First-principles data

Compound & Symmetry & System & observed & Method & Remark & Volume [Å³/atom] \\
\hline
PtZn2 & I4/mmm & - & - & r2SCAN meta-GGA & - & 14.4 \\
corundum-type Ga$_{2}$O$_{3}$ & - & +4.5% uniaxial strain along [1-100] & unstrained Ga2O3 (C2/m): volume = 10.44 Å³/atom (273 K, diffraction) & DFT (PBEsol) & - & 9.9 \\
Fe4HfSi3 & P4/mmm & -3% biaxial strain in the (001) plane & - & r2SCAN meta-GGA & - & 11.0 \\
VGe$_{2}$ & P6$_{2}$22, #180 & - & - & AM05 & - & 14.3 \\
SrMg$_{4}$S$_{5}$ & C2/m, #12 & - & - & r2SCAN meta-GGA & - & 19.6 \\
RbCdSbBr3Cl3 & P1 & - & - & DFT (PBEsol) & - & 34.6 \\
tetragonal PbTiO$_{3}$ & - & - & volume = 12.68 Å³/atom (298 K, diffraction) & HSE06 hybrid DFT & doubtful: it relaxed to a cell whose proportions differ from the given one's by over 8% & 13.5 \\
Sc$_{2}$Co$_{3}$Ga & R$\bar{3}$m, #166 & at 5 GPa & - & HSE06 hybrid DFT & - & 13.4 \\
Ca2InSbO6 & C2/m & -0.8% biaxial strain in the (100) plane & - & optPBE-vdW & - & 13.0 \\
CsKAgSb & P2$_{1}$/m, #11 & -1.2% biaxial strain in the (001) plane & - & vdW-DF-cx & - & 36.3 \\
GeS$_{2}$ & I4/mcm, #140 & - & GeS2 (I-42d): volume = 22.88 Å³/atom (diffraction) & DFT-LDA & - & 18.0 \\
tetragonal Pt$_2$Rb$_3$KH$_4$ & P$\bar{4}$m2 & - & - & PET-OMAD-S (machine-learned potential) & - & 25.4 \\
HgZnSSe & R3m, #160 & -1.5% biaxial strain in the (0001) plane & - & r2SCANh & - & 23.7 \\
SiP & R3m, #160 & +3% uniaxial strain along [1-100] & unstrained SiP (Cmc21): volume = 20.64 Å³/atom (293 K, diffraction) & rev-vdW-DF2 & - & 20.7 \\
alpha-CdP$_{2}$ & - & +2.4% biaxial strain in the (001) plane & unstrained CdP2 (Pna21): volume = 23.07 Å³/atom (diffraction) & r2SCAN meta-GGA & - & 23.9 \\
ScInSnAl & P$\bar{1}$, #2 & - & - & PET-OMat-S (machine-learned potential) & - & 21.8 \\
rock-salt AlN & - & -0.8% uniaxial strain along [111] & unstrained AlN (P63mc): volume = 10.43 Å³/atom (diffraction) & MEAM (force field) & - & 8.5 \\
In$_{2}$Ag$_{2}$SnSb & P4mm, #99 & - & - & HISS+SOC & - & 24.1 \\
Ag3Al & I4/mmm & - & - & r2SCAN meta-GGA & - & 16.6 \\
Zn2Si & R-3m & - & - & AM05 & - & 15.8 \\
CuBC4N4 & P-43m & -1.6% biaxial strain in the (001) plane & - & PET-MAD-S 1.6 (machine-learned potential) & - & 15.6 \\
TiTaAlC & P6$_{3}$mc, #186 & - & - & BEEF-vdW & - & 14.1 \\
Zr$_{2}$NiP & Amm2, #38 & - & - & AM05 & - & 16.2 \\
Ca$_{2}$VAsO$_{7}$ & Cm, #8 & -0.5% uniaxial strain along [100] & - & mBEEF & - & 15.0 \\
CaMg2Sb2 & P-3m1 & +1.5% uniaxial strain along [11-20] & unstrained CaMg2Sb2 (P-3m1): volume = 28.51 Å³/atom (diffraction) & BLYP & - & 30.2 \\
ZnSiP$_{2}$ & P$\bar{4}$m2, #115 & - & - & r2SCAN+SOC & - & 18.9 \\
Nb$_{3}$Rh & Pm$\bar{3}$n, #223 & -1% biaxial strain in the (111) plane & unstrained Nb3Rh (Pm-3n): volume = 16.73 Å³/atom (diffraction) & r2SCAN meta-GGA & - & 16.9 \\
AgHg$_{2}$InS$_{4}$ & I$\bar{4}$2m, #121 & - & - & HSE06 hybrid DFT & - & 25.4 \\
CuLu$_{3}$Sb$_{2}$Te$_{2}$ & P$\bar{4}$m2, #115 & - & - & SOGGA & - & 34.3 \\
CsNa$_{2}$As & R$\bar{3}$m, #166 & - & - & DFT (PBEsol) & - & 33.4 \\
In$_{4}$GaP$_{4}$As & I$\bar{4}$m2, #119 & at 2 GPa & - & PET-OMat-S (machine-learned potential) & - & 25.0 \\
Sc$_{3}$InN$_{4}$ & Cmmm, #65 & - & - & SevenNet-l3i5 (machine-learned potential) & - & 12.0 \\